Calculations on a neutral Se-on-S antisite defect (6-fold site) in a sheet of ordered Sc2S1.5Se1.5 (periodic cell with 20 atoms) with DFT-PBE yield a computed widest gap near the Fermi level of 1.476 eV and a computed gap between filled and empty levels of 1.476 eV.
Calculations on a (110)-oriented fluorite CdF2 surface (Fm-3m) (t_film = 9.4 Å) with HSE06@PBE yield an electron affinity of 3.8 eV. In experiments on CdF2 (fluorite, Fm-3m), the electron affinity is 4 eV (single crystal, photoemission yield).
Calculations on ordered AlTa0.5Nb0.5O4 (Cm) with vdW-DF-cx (remark: doubtful: it includes the strain energy of another functional's geometry) yield an energy of mixing from AlTaO4 and AlNbO4 in the Cmc21 structure of 1.306 meV/atom.
Calculations on a (110)-oriented PbSnTe2 surface (P4/mmm) (t_film = 9.7 Å) with PET-OMAD-S (machine-learned potential) yield a surface energy of 0.2 J/m2.
With rev-vdW-DF2, we obtain for a sheet of WTeS (C2/m) (2-layer) a mean electron mass of 0.55 m_e.
Calculations on a neutral Ti vacancy (site 2 of 2) in ordered Hf0.5Ti0.5N (P2/m) (periodic cell with 24 atoms) with DFT-PBE yield a mean outward shift of the defect site's first shell of neighbours of 0.091 Å and a largest shift of a host atom of 0.122 Å.
Calculations on chlorargyrite (AgCl) with DFT-PBEsol yield a computed smallest direct gap of 3.068 eV. Experiment gives AgCl (Fm-3m) a smallest direct gap of 5.1 eV (roughly, at an unstated temperature, from the absorption edge).
With PBE+D3, we obtain for a (11-20)-oriented CuPt-ordered In0.5Ga0.5Sb surface (t_film = 11.4 Å) (remark: doubtful: it includes the strain energy of another functional's geometry) a surface energy of 0.5 J/m2.
Calculations on Bi incorporated on the Si sublattice in tetragonal Pt2Si (substituted fraction x = 1/8) with DFT-PBEsol yield a lattice constant a of 3.938 Å, a lattice constant c of 6.202 Å, a mean distance from the doped site to its 8 nearest neighbours of 2.705 Å and a change in volume per atom of 4.832 %.
With DFT-PBE, we obtain for layered hexagonal AlN a computed widest gap near the Fermi level of 3.252 eV and a computed gap between filled and empty levels of 3.252 eV. Measurements on AlN (hexagonal) find a band gap of 6.2 eV (300 K, direct).
With DFT-PBEsol, we obtain for Al2AsBi (P3m1) a volume of 27 Å³/atom.
Calculations on Rb2PtCl3Br3 (R3m) with DFT-PBE yield a shear modulus (Hill average) of 5.35 GPa, a Young's modulus (Hill average) of 13.61 GPa, an elastic constant C11 of 17.57 GPa, an elastic constant C12 of 6.44 GPa, an elastic constant C13 of 5.82 GPa and an elastic constant C33 of 18.22 GPa.
With DFT-PBEsol, we obtain for a (0001)-oriented D019 Fe3Ga surface (P63/mmc) (t_film = 4.1 Å) a density of states within about 0.2 eV of the Fermi level of 1.201 states/eV per atom, a spin polarisation near the Fermi level of -61.21 % and a largest spin moment on one atom of 2.439 μB.
With DFT-PBEsol, we obtain for the (110) surface of AuGaAl (P4mm) (6.5 Å film) (remark: doubtful) a work function of 4.6 eV.
With DFT-PBE, we obtain for a (0001)-oriented alpha-quartz SiO2 surface (t_film = 5.5 Å) (remark: doubtful: it includes the strain energy of another functional's geometry) a surface energy of 2.3 J/m2. As measured, SiO2 (quartz, P3121) has a mean surface energy of 0.78 J/m² (powder).
With DFT-PBE, we obtain for a neutral Te-on-Se antisite defect in ordered PbSe0.5Te0.5 (R-3m) (periodic cell with 32 atoms) a mean outward shift of the defect site's first shell of neighbours of 0.091 Å and a largest shift of a host atom of 0.101 Å.